| crystal | symmetry | system | theory | remark | result | expt. |
|---|---|---|---|---|---|---|
| Li2GeTeO6 | #146 | +2% (0001) biaxial strain | DFT-PBE | - | directional harmonic mean hole mass ⟨1/mh*⟩⁻¹ 2.554 mₑ; strain energy per atom 5.858 meV per atom; ⟨σ∥⟩ (tension positive) 5.063 GPa | - |
| SiZr2GeO8 | #115 | - | DFT-PBE | doubtful: it includes the strain energy of another functional's geometry | formation energy -2.4 eV atom⁻¹ | - |
| YNbO4 | #65 | - | MACE-MPA-0 (machine-learned potential) | without LO-TO splitting | maximum zone-center phonon frequency (no LO-TO splitting) 742 cm⁻¹ | YNbO4 (M fergusonite (monoclinic), C2/c): highest zone-centre phonon 815 cm⁻¹ (powder, Raman-active modes only, Raman spectroscopy) |
| ordered MoS1.5Se0.5 | #8 | - | r²SCAN+rVV10 | doubtful: it includes the strain energy of another functional's geometry | formation energy -1.0 eV atom⁻¹ | - |
| Ti6TaVC4 | #8 | - | DFT-PBE | - | unit-cell parameter a 10.49 Å; unit-cell parameter b 6.045 Å; cell parameter along the c axis 6.059 Å; ρ 5.985 g/cm³; ⟨dNN⟩ 2.079 Å; interaxial angle β in the conventional cell 125.0 deg | - |
| GdNi2Ga10 | #63 | - | PBE+U | - | formation energy -0.2 eV atom⁻¹ | - |
| GeP | - | freestanding sheet, biaxially strained in plane by -0.5% | DFT-r2SCAN | - | theoretical minimum direct energy gap 2.186 eV | - |
| Ta3WO8 | #65 | - | PET-OMat-S (machine-learned potential) | without LO-TO splitting | maximum zone-center phonon frequency (no LO-TO splitting) 730 cm⁻¹ | - |
| TaPtAl2 | #139 | - | DFT-PBEsol | - | formation energy -0.3 eV atom⁻¹ | - |
| ordered SnS0.5Se1.5 | #164 | P-3m1 site ordering, fraction of unlike pairs = 25% | HSE06@PBE | - | theoretical minimum direct energy gap 1.535 eV | - |
| ordered TiS1.5Se0.5 | - | freestanding sheet | WC | - | theoretical bandgap energy 0.3 eV | - |
| Sr2TiRuO6 | #123 | - | DFT-PBE | - | unit-cell parameter a 3.931 Å; cell parameter along the c axis 7.948 Å; ρ 5.680 g/cm³; ⟨dNN⟩ 2.123 Å | - |
| Nb2CIn MAX phase | - | - | DFT-r2SCAN | - | formation energy -0.6 eV atom⁻¹ | - |
| SiO2 | #139 | [100] axis strained by -3%, remaining dimensions unchanged | DFT-r2SCAN | - | strain energy per atom 3.829 meV per atom; stress along the uniaxial loading direction (positive for tension) -1.458 GPa | - |
| chalcopyrite MgSiN2 | - | uniaxially strained by +0.5% along [001] | HSE06@PBE | - | theoretical bandgap energy 4.8 eV | unstrained MgSiN2 (wurtzite-type superstructure, orthorhombic, Pna21): band gap 5.6 eV (powder, X-ray absorption and emission spectroscopy) |
| Ti4Hf2CN | #164 | - | PET-OMat-S (machine-learned potential) | - | lowest optical phonon frequency at Γ (imaginary shown as negative) 29.21 cm⁻¹ | - |
| heazlewoodite-type Ni3Se2 | - | -1% (0001) biaxial strain | DFT-PBEsol | without LO-TO splitting | maximum zone-center phonon frequency (no LO-TO splitting) 296 cm⁻¹ | - |
| GeSb2Se2Te2 | - | freestanding sheet, uniaxial strain of +1.5% parallel to the shortest primitive vector, no Poisson relaxation | rVV10 | doubtful | EA 5.7 eV | - |
| Lu2ScAl9 | #164 | - | PET-MAD-S 1.6 (machine-learned potential) | - | elastic stiffness c44 54.57 GPa; Poisson's ratio (Hill) 0.199; isotropic aggregate VP 5.576 km s⁻¹; transverse acoustic velocity vT in polycrystalline form 3.418 km s⁻¹; Debye temperature from elastic constants 428.8 K | - |
| HgBr2 | - | freestanding sheet | DFT-PBEsol | - | lowest optical phonon frequency at Γ (imaginary shown as negative) 16.11 cm⁻¹ | - |
| ordered Ge0.25Si0.75O2 | #71 | - | rigid-ion Morse (force field) | - | modulus of rigidity (Hill average) 147.9 GPa; VRH-averaged elastic modulus E 380.2 GPa | - |
| SnTaS2Se2 | #156 | - | PBE+D3(BJ) | - | DOS at the Fermi level 0.486 states/eV per atom | - |
| ordered Hf0.5Zr0.5O2 | #115 | -1.5% (001) biaxial strain, out-of-plane dimension fixed | DFT-PBE | without LO-TO splitting | maximum zone-center phonon frequency (no LO-TO splitting) 673 cm⁻¹ | - |
| cubic SnP | - | [001] axis strained by +4.5%, remaining dimensions unchanged | PBE+D3(BJ) | without LO-TO splitting | maximum zone-center phonon frequency (no LO-TO splitting) 152 cm⁻¹ | - |